DFT results

Q: What does DFT-PBE give for a V_{Zn}⁰ center (next to 3 S and 1 Se) in Zn₃SSeTe in P3m1, #156 (36-atom simulation cell)?
A: The mean radial shift ⟨Δr⟩ of the defect's first neighbours (negative if inward) is 0.097 angstrom and the maximum host-atom displacement Δr_max is 0.213 angstrom.

Q: What does PBE+D3(BJ) give for the (110) surface of rock-salt MgS (film 5.5 angstroms in thickness) (remark: doubtful: it includes the strain energy of another functional's geometry)?
A: The γ_surf is 1.5 J/m2.

Q: What does PBE+D3(BJ) give for the (10-10) surface of wurtzite BP in P63mc (8.3 Å film)?
A: The VBM depth below vacuum is 5.1 eV.

Q: What does DFT-PBE give for Pt2GeSi in P21/m?
A: The a is 5.728 angstrom, the b lattice parameter is 3.672 angstrom, the lattice constant c is 6.127 angstrom, the density is 12.65 g/cm^3, the ⟨dNN⟩ is 2.457 angstrom and the β (conventional cell) is 90.32 deg.

Q: What does MACE-MPA-0 (machine-learned potential) give for a Ga_{Ge} center in SnZn₂GeO₆ in R3, #146 (1 out of 4)?
A: The substitutional energy is 0.1 eV.

Task: estimate the DFT (LDA) result for the (101̄0) surface of AgCoSb₂ in P3̄m1, #164 (film 7.0 angstroms in thickness).
Answer: ⟨dNN⟩ 2.528 angstrom, slab thickness d between the centres of the outermost atoms 5.589 angstrom and shortest interatomic distance d_min 2.483 angstrom

Q: What does PW91 give for PdNiGe in P4/nmm?
A: The DOS within ~0.4 eV of EF is 0.207 states/eV per atom.

Task: estimate the DFT-PBEsol result for a neutral Pd vacancy in CoPdNi in P3m1 (27-atom cell).
Answer: DOS within ~0.4 eV of EF 1.228 states/eV per atom, spin polarisation near the Fermi level -65.74 %, total spin moment per cell 25.21 Bohr magnetons and maximum local spin moment 1.915 Bohr magnetons

Task: estimate the DFT-PBE result for an atomically thin sheet of HfSSe.
Answer: VBM depth below vacuum 5.8 eV

Task: estimate the PBE+D3(BJ) result for Sb₂Te₃ in C2/m, #12.
Answer: V/N 32 Å³/atom
Experimentally, Sb2Te3 (R-3m) has a volume of 31.97 Å³/atom (302 K, diffraction).

Q: What does DFT-PBE give for the (100) surface of Zn₅SeTe₄ in I4̄, #82 (film 18.9 angstroms in thickness)?
A: The electron affinity χ is 4.0 eV.

Task: estimate the MACE-MPA-0+D3(BJ) (machine-learned potential) result for an atomically thin sheet of MoW₂S₄Se₂ in Cm, #8 (2-layer slab).
Answer: energy of cleavage 0.5 J/m2

Task: estimate the hybrid DFT (HSE06) result for the (311) surface of SrB₆ in Pm3̄m, #221 (film 5.0 angstroms in thickness).
Answer: VBM depth below vacuum 3.6 eV

Q: What does DFT-PBE give for the (112̄0) surface of AlIn₄P₂As₃ in R3m, #160 (film 4.2 angstroms in thickness)?
A: The VBM depth below vacuum is 5.3 eV.

Task: estimate the DFT-PBE result for a Te_{Ga}⁰ center (site 3 of 3) in a sheet of GaTe (36-atom simulation cell) (remark: doubtful).
Answer: electron affinity χ 4.4 eV

Q: What does PET-OMat-S (machine-learned potential) give for ThCoAu in P63/mmc?
A: The V/N is 21 Å³/atom.

Task: estimate the optB88-vdW result for a neutral Se-on-S antisite in TaMoSSe3 in P3m1 (24-atom cell) (remark: doubtful).
Answer: DOS within ~0.4 eV of EF 0.360 states/eV per atom

Task: estimate the DFT-PBEsol result for tetragonal VLaO₄.
Answer: density 4.705 g/cm^3, ⟨dNN⟩ 1.837 angstrom, a 7.429 angstrom, lattice constant c 6.493 angstrom and average distance from La to its 8 nearest neighbors 2.489 angstrom
In the lab, VLaO4 (I41/amd) shows a = 7.458, c = 6.542 Å (X-ray diffraction).

Task: estimate the PET-OMAD-S (machine-learned potential) result for a V_{Te}⁰ center (next to 2 Bi and 1 Sb) in a sheet of BiSbTe₃ (relative to the pure elements, supercell of 20 atoms).
Answer: E_f 1.3 eV

Q: What does DFT-PBEsol give for Se substituting for N in HfZrCN in P3m1 (1 in 9) (remark: doubtful: it includes the strain energy of another functional's geometry)?
A: The substitutional energy is 4.1 eV.

Q: What does DFT-PBE give for the (010) surface of AlGaIn₂Sb₄ in Cm, #8 (film 11.4 angstroms in thickness)?
A: The γ_surf is 0.4 J/m2.

Task: estimate the RPBE result for Al₃Sc in P4/mmm, #123 (at a (001) biaxial strain of -1.5%).
Answer: DOS within ~0.4 eV of EF 0.333 states/eV per atom

Task: estimate the DFT-PBE result for CrNa₂O₄ in Cmcm, #63 (remark: doubtful: it includes the strain energy of another functional's geometry).
Answer: formation energy per atom -1.9 eV per atom
Experimentally, it has a formation enthalpy of -1342 kJ/mol, or -1.987 eV/atom (orthorhombic, 298 K).

Task: estimate the DFT-PBEsol result for a Ga_{Zn} center (site 1 of 3) in Zn₃Mg₃S₅Se in P3m1, #156 (1 out of 12) (remark: doubtful: the moment doesn't fit the electron count, so bands are partly filled on this k-mesh).
Answer: total spin moment per cell 0.757 Bohr magnetons and maximum local spin moment 0.143 Bohr magnetons